Calculated properties

Compound, Space group, Case, Functional, Cell volume per atom [A^3/atom], experimental value
InNbS4, "Cmmm, No. 65", -, CHGNet 0.3.0 (machine-learned potential), 23.6, -
orthorhombic tridymite (silicon(IV) oxide), "C2221, No. 20", -2% strain applied along the [001] axis, MACE-MPA-0 (machine-learned potential), 15.5, unstrained SiO2 (C2221): volume = 15.08 Å³/atom (diffraction)
zinc-blende AlP, F-43m, -, PET-MAD-S 1.6 (machine-learned potential), 20.5, -
zeta′-Au5Sn, -, -, PBE, 18.7, volume = 17.88 Å³/atom (diffraction)
simple cubic elemental bismuth, -, -, SevenNet-l3i5 (machine-learned potential), 35.2, "Bi (R-3m): volume = 34.99 Å³/atom (4 K, diffraction)"
Li2W2O7, P-1, -2% biaxial strain in the (001) plane, PBEsol, 12.1, unstrained Li2W2O7 (P-1): volume = 12.26 Å³/atom (diffraction)
SnGe13, "Cm, No. 8", -2% biaxial strain parallel to (010), GFN1-xTB (tight binding), 24.3, -
antifluorite dimagnesium stannide, -, -, r2SCAN, 25.8, volume = 25.73 Å³/atom (diffraction)
Hf2ZrTiO8, "I-42m, No. 121", -1.6% strain applied along the [100] axis, PET-OMAD-S (machine-learned potential), 10.7, -
ZrW2, Fd-3m, +0.75% biaxial strain in the (001) plane, PBE, 18.8, unstrained ZrW2 (Fd-3m): volume = 18.36 Å³/atom (diffraction)
LiGaO2 (lithium metagallate), "P4/mmm, No. 123", -, PBEsol, 8.3, LiGaO2 (Pna21): volume = 10.75 Å³/atom (diffraction)
Mn3Sn2Ge3As6, "I-4, No. 82", -, PBE, 21.2, -